Computed values

CaSnN2 (space group P4/nmm, no. 129) was studied in DFT-HSE06, where its computed smallest direct gap equals 2.211 eV. In the lab, CaSnN2 (R-3m) shows a band gap of 2.3 eV (UV-vis diffuse reflectance).
Within DFT (LDA), CrMn2Ru (space group Fm-3m) (remark: doubtful) is found to have a lowest optical phonon at the zone centre (negative if imaginary) of 128.4 cm⁻¹.
Within MS1, SnGe2Si5 (space group P3m1, no. 156) is found to have a formation energy of 0.1 eV per atom.
Cd2Ge2AsP3 (space group C2, no. 5) (uniaxial strain ∥ [100]: +2%) was studied in DFT-r2SCAN, where its volume equals 23 Å³ per atom.
Within SCAN+rVV10, AgCuIn2Se4 (space group I-4, no. 82) (external pressure of 4 GPa) is found to have a volume of 24 Å³ per atom.
Within r2SCAN+rVV10, HgGaBr (space group P3m1) (on the lattice of HgGaCl) is found to have a density of states within about 0.2 eV of the Fermi level of 0.074 states/eV per atom.
BaScSiF (space group P4/nmm, no. 129) (+1.5% equibiaxial strain in (100), other strain components zero) was studied in DFT-HSE06, where its lowest optical phonon at the zone centre (negative if imaginary) equals 53.44 cm⁻¹.
CoCu4In (space group F-43m) was studied in LDA+SOC (remark: not the ground state), where its magnetic moment equals 0.1 μB per atom.